Within MACE-MPA-0 (machine-learned potential), Sr2CuPBi [P21/m] is found to have a formation energy of -0.72 eV per atom.
Within GGA-PBEsol, Co<sub>2</sub>WAl<sub>3</sub> [P-4m2, no. 115] (remark: without LO-TO splitting) is found to have a highest zone-center phonon of 353 cm⁻¹.
H2TeNF5 [P2_1] (at a pressure of 1.5 GPa) was studied in rev-vdW-DF2, where its calculated band gap equals 2.26 eV.
La<sub>3</sub>Al<sub>4</sub>Ge<sub>2</sub> [C2/m, no. 12] was studied in HSE, where its density of states within about 0.2 eV of the Fermi level equals 0.297 states/eV per atom, its shear modulus (Hill average) equals 59.00 GPa, its Young's modulus (Hill average) equals 139.7 GPa, its Poisson's ratio (Hill average) equals 0.184, its longitudinal speed of sound in a polycrystal equals 5.442 km/s and its transverse speed of sound in a polycrystal equals 3.387 km/s.
Within r²SCAN, ZnCoAl<sub>4</sub>O<sub>8</sub> [F-43m, no. 216] is found to have a volume of 9.4 Å³ per atom.
ZnHg4Se2Te3 [I-4m2] (+0.5% biaxial strain in the (001) plane) was studied in Stillinger-Weber (force field), where its energy relative to the unstrained cell equals 0.269 meV/atom and its mean in-plane stress, positive in tension equals 0.284 GPa.
Within HSE, BaTiP<sub>2</sub> [R-3m, no. 166] (remark: without LO-TO splitting) is found to have a highest zone-center phonon of 314 cm⁻¹.
Within r2SCAN+rVV10, SnGe<sub>2</sub>Br<sub>6</sub> [C2/m, no. 12] is found to have a volume of 30.9 Å³ per atom.
Within HSE06+D3(BJ), C<sub>4</sub>H<sub>21</sub>NO<sub>6</sub> [P2<sub>1</sub>/m, no. 11] (at a pressure of 1 GPa) (remark: doubtful) is found to have a hole mass (harmonic mean over directions) of 4.193 m_e.
Mg<sub>2</sub>AgF<sub>5</sub> [Cmcm, no. 63] ((001) biaxial strain, ε = +1%) was studied in HSE, where its volume equals 12.8 Å³ per atom.
CaSc<sub>2</sub>FeO<sub>6</sub> [R-3, no. 148] was studied in mTASK, where its density of states within about 0.2 eV of the Fermi level equals 0.456 states/eV per atom, its spin polarisation near the Fermi level equals 100 % and its largest spin moment on one atom equals 3.673 μB.
Within r2SCAN+SOC, PtCo3 [Pm-3m] (-0.8% biaxial strain in the (110) plane) is found to have a density of states within about 0.2 eV of the Fermi level of 0.843 states/eV per atom, a largest spin moment on one atom of 2.016 μB and a largest orbital moment on one atom, in size of 0.071 μB.
Ta3MoSi2 [Fmm2] was studied in PET-MAD-S 1.6 (machine-learned potential), where its volume equals 15.5 Å³ per atom.
Within GGA-PBEsol, Lu2GeSe [R-3m] is found to have an elastic constant C13 of 50.74 GPa, an elastic constant C33 of 125.2 GPa, an elastic constant C44 of 67.00 GPa, a Poisson's ratio (Hill average) of 0.238, a longitudinal speed of sound in a polycrystal of 3.838 km/s and a transverse speed of sound in a polycrystal of 2.249 km/s.
Within HSE, Cs<sub>6</sub>BiSbS<sub>6</sub> [R3m, no. 160] is found to have an electron effective mass of 0.79 electron masses.
Within GGA-PBEsol, TiTa<sub>4</sub>Mn<sub>5</sub> [P4/mmm, no. 123] is found to have a bulk modulus of 244 GPa.
Within MS1, Ta<sub>5</sub>Cr<sub>4</sub>Ni [P4/mmm, no. 123] is found to have a density of states within about 0.2 eV of the Fermi level of 0.922 states/eV per atom.
Within mBEEF, MnCo<sub>2</sub>InN [P4/mmm, no. 123] (+1.6% axial strain in the [001] direction) is found to have a magnetic moment of 1.03 μB per atom.
Within TASK, α-PbO is found to have a calculated smallest direct gap of 3.573 eV. In the lab, it shows a smallest direct gap of 2.84 eV (300 K, optical absorption).
YAl<sub>2</sub>GaN<sub>4</sub> [Cmmm, no. 65] was studied in GGA-PBEsol (remark: doubtful), where its electron effective mass equals 0.33 electron masses.
Within PET-OMat-S (machine-learned potential), Mn2Mo3Pt2Ni3 [P4/mmm] is found to have a bulk modulus of 196 GPa.
Within r²SCAN, RhPdNi<sub>2</sub>Sn<sub>2</sub> [P4mm, no. 99] is found to have a density of states within about 0.2 eV of the Fermi level of 0.452 states/eV per atom.
Within GGA-PBEsol, Cd<sub>2</sub>Zn<sub>2</sub>SeTe<sub>3</sub> [P3m1, no. 156] is found to have a formation energy of -0.39 eV per atom.
Within PBEsol+D3(BJ), BaZnInGa2 [Imm2] is found to have a calculated band gap of 0.00 eV.